Calculated properties

A Si-on-P substitution in monoclinic cesium dihydrogen phosphate [P2_1/m] (1 in 4) was studied in PBE, where its lattice constant a equals 5.043 Å, its lattice constant b equals 6.462 Å, its lattice constant c equals 8.171 Å, its mean distance from the doped site to its 4 nearest neighbours equals 1.641 Å and its change in volume per atom equals 4.967 %.
Within PBE, a Cu-on-Zn substitution in ordered Mg0.5Zn0.5O [P-4m2] (1 in 8) is found to have a net spin moment of the cell of 1 μB and a largest spin moment on one atom of 0.572 μB.
the baddeleyite-type hafnia(001) surface (10.6 Å film) was studied in PBE, where its electron affinity equals 2.86 eV. In the lab, HfO2 (phase not stated) shows an electron affinity of 2.5 eV.
The (0001) surface plane of vanadium digermanide (VGe2) [P6_222] (10.9 Å film) was studied in r²SCAN, where its calculated band gap equals 0.00 eV.
Within r²SCAN, GeC3Si4O16 [C2] is found to have a mean electron effective mass of 0.69 m_e.
Within MS2, a 2D form of 2H-tantalum disulfide (4 layers) is found to have a density of states within about 0.2 eV of the Fermi level of 0.735 states/eV per atom.
Within PBE, the ordered Ge0.5Si0.5O2(010) surface [Cmmm] (9.3 Å film) is found to have a mean distance to the nearest neighbour of 1.820 Å, a distance between the film's outermost nuclei of 8.526 Å and a shortest distance between two atoms of 1.721 Å.
Within HSE06@PBE, a Ge-on-Si substitution (site 1 of 2) in ordered Sn0.25Si0.75O2 [C2/m] (1 in 9) is found to have a calculated widest gap near the Fermi level of 4.675 eV and a calculated gap between filled and empty levels of 4.675 eV.
Within r²SCAN, a Sn-on-Sb substitution in Mg6GaSb [Pmm2] (1 in 4) is found to have a density of states within about 0.4 eV of the Fermi level of 0.412 states/eV per atom.
Within PBE, a neutral P-site vacancy (site 2 of 2) in Al4P2AsSb [P1] (32-atom cell) is found to have a net spin moment of the cell of 0.971 μB and a largest spin moment on one atom of 0.074 μB.
Within PBEsol, the ScCu2N2Cl(11-20) surface [P-6m2] (7.9 Å film) is found to have a surface energy of 0.64 J/m2.
A neutral Ga-site vacancy in GaAl5As6 [P3m1] (48-atom cell, from the pure elements) was studied in PBEsol (remark: doubtful: it includes the strain energy of another functional's geometry), where its formation energy equals 3.58 eV.
Within PBE, Pb substituting for In (site 3 of 3) in In5Ga2P7 [Cm] (1 in 10) is found to have a substitution energy of 1.42 eV.
Within r²SCAN, a 2D form of PbBrI [R3m] (3 layers) (remark: doubtful) is found to have an ionization energy of 7.08 eV.
Within r²SCAN, the TiWO5(100) surface [Pmn2_1] (7.6 Å film) is found to have an electron affinity of 4.76 eV.
Within PBE, the (101) surface of Cs2SnBr2I4 [I4/mmm] (20.5 Å film) is found to have a calculated smallest direct gap of 0.573 eV. As measured, Cs2SnBr2I4 (alloy, Fm-3m) has a band gap of 1.4 eV (film, from diffuse reflectance spectra).
InGa2Al2As5 [R3m] was studied in LDA (remark: doubtful: the gap is so narrow that the bands may be inverted), where its mean electron effective mass equals 0.04 m_e.
Within PBE, the In2AlAsSb2(11-20) surface [P3m1] (6.7 Å film) is found to have a mean distance to the nearest neighbour of 2.669 Å, a distance between the film's outermost nuclei of 5.312 Å and a shortest distance between two atoms of 2.439 Å.
A neutral Fe-on-N antisite in MnFe7N2 [P4/mmm] (40-atom cell) was studied in PBE, where its density of states within about 0.4 eV of the Fermi level equals 0.997 states/eV per atom, its spin polarisation near the Fermi level equals -24.88 %, its net spin moment of the cell equals 75.45 μB and its largest spin moment on one atom equals 3.591 μB.
Within PBE+D3(BJ), an In-on-Ge substitution (5-fold site) in CaBe2Ge2 [Cmme] (1 in 12) is found to have a density of states within about 0.4 eV of the Fermi level of 0.181 states/eV per atom.
Within PBE0@PBE, the (010) surface of InI [Cmcm] (6.2 Å film) is found to have a calculated smallest direct gap of 3.297 eV.
ordered Zr0.25Hf0.75N [C2/m] was studied in MACE-MPA-0 (machine-learned potential), where its elastic Debye temperature equals 479.2 K.
Within vdW-DF-C09, a 2D form of PtNiO4 [C2/m] (2 layers) is found to have an ionization energy of 7.43 eV.
Sr4Al3InSn4 [P3m1] was studied in LAK (remark: doubtful: it includes the strain energy of another functional's geometry), where its energy of mixing from SrInSn and SrAlSn in the P63/mmc structure equals 9.087 meV/atom.